DFT results

PBEsol predicts that Bi2ScAlO6 in P4/mmm has an E_form of -2.1 eV/atom.
PBEsol gives an ultrathin sheet of HfNbSe4 (uniaxially strained in-plane by +1%, normal to a shortest lattice vector, remaining dimensions unchanged) (remark: doubtful) an electronic DOS in a window of about ±0.2 eV centered on the Fermi energy of 0.429 states/eV per atom.
PBE gives ordered Cd0.2Zn0.8Se in No. 119 (uniaxially strained by -0.8% along [110]) an atomic volume of 25 Å^3/atom.
PBE+U gives Li12EuZn in No. 226 an atomic volume of 22 Å^3/atom.
EAM (force field) predicts that PdNi in Fd-3m has a Voigt–Reuss–Hill shear modulus of 48.87 GPa, a Hill Young's modulus EH of 132.7 GPa, an ω_max(Γ) of the simulation cell of 267.3 cm-1, a total energy with respect to the R-3m-ordered phase of 1.403 meV/atom, a ν_VRH of 0.358 and an isotropic aggregate VP of 4.610 km/s.
LDA (VWN) predicts that CuBiS2 in P4/mmm has an electronic DOS in a window of about ±0.2 eV centered on the Fermi energy of 0.327 states/eV per atom and a mean Fermi speed of 3.276 10⁵ m/s.
PBEsol predicts that CdCo3O4 in No. 6 (remark: not the ground state) has an E_form of -0.7 eV/atom.
PBE predicts that VNbO4 in Cmmm has a total magnetic moment per atom of 0.3 Bohr magnetons per atom.
PBE+D3(BJ) predicts that TiPtS4 in No. 10 (remark: doubtful: the gap is so narrow that the bands may be inverted) has a harmonic average of the effective mass of holes over crystal directions of 0.433 m_e.
PET-MAD-S 1.6 (machine-learned potential) predicts that B2 TiZn in No. 221 ((001)-plane biaxial strain: +1.6%) (remark: without LO-TO splitting) has a highest-frequency Γ mode without LO–TO splitting of 225 cm-1.
PBE gives Hg2AsF in No. 187 ((0001)-plane biaxial strain: +0.75%) an atomic volume of 25 Å^3/atom.
PBEsol predicts that InGa2AsSb2 in No. 119 has a lowest Γ-point phonon frequency excluding acoustic modes (imaginary reported as negative) of 41.15 cm-1.
MACE-MPA-0 (machine-learned potential) predicts that MnPtAs in No. 131 has an E_form of -0.2 eV/atom.
GFN1-xTB (tight binding) gives Ga5AlN6 in No. 8 an atomic volume of 13 Å^3/atom.
PBE gives β-MnAu an atomic volume of 16 Å^3/atom.
GFN1-xTB (tight binding) predicts that ordered Ge0.75Si0.25 in No. 12 (ε_biax = +1.6% in the (100) plane, all other strains zero) has a strain energy per atom of 6.250 meV/atom and a half-trace of the in-plane stress tensor (compression negative) of 2.522 GPa.
MS2 predicts that WReSeTe3 in No. 156 (remark: doubtful: it includes the strain energy of another functional's geometry) has an E_form of 0.0 eV/atom.
PBEsol gives MgZn3O4 in Cm (+5.4% shear strain between [010] and [100]) a strain energy per atom of 4.269 meV/atom and a shearing stress (τ) of 2.145 GPa.
r²SCAN gives ordered Ba0.5Sr0.5ZrO3 in No. 123 ((001)-plane biaxial strain: +2.4%) an atomic volume of 15 Å^3/atom.
rev-vdW-DF2 predicts that MoRh9 in No. 187 has an electronic DOS in a window of about ±0.2 eV centered on the Fermi energy of 1.453 states/eV per atom.
PBEsol predicts that KNbO3 in No. 38 (remark: without LO-TO splitting) has a highest-frequency Γ mode without LO–TO splitting of 574 cm-1. When it is measured, the highest zone-centre phonon is 600 cm⁻¹ (orthorhombic perovskite, ceramic, 300 K, Raman).
PBEsol predicts that an ultrathin sheet of GeSe (at the lattice parameters of GeS) has a ⟨dNN⟩ of 2.521 Å, a thickness excluding van der Waals radii of 2.700 Å and a mean Se-site bond distance (CN = 3) of 2.586 Å.
PBEsol predicts that Pb2Nb2O7 in No. 227 ((001)-plane biaxial strain: -2.4%) has a strain energy per atom of 13.68 meV/atom and a half-trace of the in-plane stress tensor (compression negative) of -6.628 GPa.
HSE06 gives a sheet of PtZrSe4 an electron affinity (EA) of 4.7 eV.